- tetragonal Pd<sub>4</sub>Zn<sub>2</sub>CdSn (P4/mmm, tetragonal): r²SCAN+SOC DOS within ~0.2 eV of E<sub>F</sub> 0.366 states/eV per atom
- orthorhombic ZrTaW<sub>2</sub>Si<sub>2</sub> (Fmm2, orthorhombic): DFT-HSE06 theoretical bandgap energy 0.0 eV
- rhombohedral NiPbO<sub>3</sub> (R-3, rhombohedral): DFT-HSE06 (remark: doubtful: it relaxed to a cell whose proportions differ from the given one's by over 8%) lowest zone-center optical phonon frequency (negative if imaginary) 85.91 1/cm
- orthorhombic Rb<sub>4</sub>Au<sub>4</sub>Se<sub>2</sub>TeS (Imm2, orthorhombic): DFT-HSE06 a-axis length 6.975 Å, b-axis length 14.52 Å, unit-cell parameter c 8.360 Å, mass density 5.676 g/cc, ⟨d<sub>NN</sub>⟩ 2.780 Å
- tetragonal VCuAl<sub>2</sub> (P4/mmm, tetragonal): PET-OMAD-S (machine-learned potential) lowest zone-center optical phonon frequency (negative if imaginary) 172.9 1/cm
- Ta5NbCd3Ag (Amm2): DFT-r2SCAN mean separation ⟨d⟩ between niobium and its 8 closest neighbors 2.789 Å
- LaSe2 (C2/m): DFT (LDA) theoretical bandgap energy 1.2 eV [experimental value: LaSe2 (P21/c): band gap 1.06 eV (film, optical transmission)]
- Cs2NaNbSe4 (I-42m): vdW-DF3-opt1 formation energy -1.1 eV/atom
- VTa2N3 (R32), on the lattice of VW2N3: HSE12 theoretical bandgap energy 0.0 eV
- ScVO4 (Cmcm): DFT-r2SCAN (remark: without LO-TO splitting) highest optical phonon frequency at Γ 954 1/cm [experimental value: ScVO4 (I41/a): highest zone-centre phonon 826.1 cm⁻¹ (powder, Raman)]
- tetragonal CaSc<sub>2</sub>Ir<sub>3</sub> (P4/mmm, tetragonal): HSE12s theoretical bandgap energy 0.0 eV
- MgHgS2 (Cm): DFT-r2SCAN (remark: doubtful) harmonic mean of the directional hole effective masses 1.154 mₑ
- trigonal In<sub>2</sub>NP (P3m1, trigonal), -0.75% biaxial strain in the (0001) plane: DFT-r2SCAN ε<sub>⊥</sub> (normal to the (0001) plane) 0.507 %
- orthorhombic MgRuIrSn (Imm2, orthorhombic): DFT-PBEsol volume per atom 15 Å^3/atom
- tetragonal Lu<sub>2</sub>Ga (I4/mmm, tetragonal): DFT-PBEsol lowest zone-center optical phonon frequency (negative if imaginary) 83.98 1/cm, phonon-limited in-plane resistivity ρ<sub>ab</sub> at 300 K 31.90 μΩ cm, 300 K lattice-scattering resistivity along c 89.50 μΩ cm, electron-phonon coupling constant λ 0.393, average distance an electron travels between collisions at 300 K 4.843 nm
- hexagonal V<sub>4</sub>ZnCuC<sub>2</sub> (P-6m2, hexagonal): DFT-PBEsol lowest zone-center optical phonon frequency (negative if imaginary) 76.57 1/cm, phonon-limited in-plane resistivity ρ<sub>ab</sub> at 300 K 50.73 μΩ cm, 300 K lattice-scattering resistivity along c 49.88 μΩ cm, electron-phonon coupling constant λ 0.494, average distance an electron travels between collisions at 300 K 3.223 nm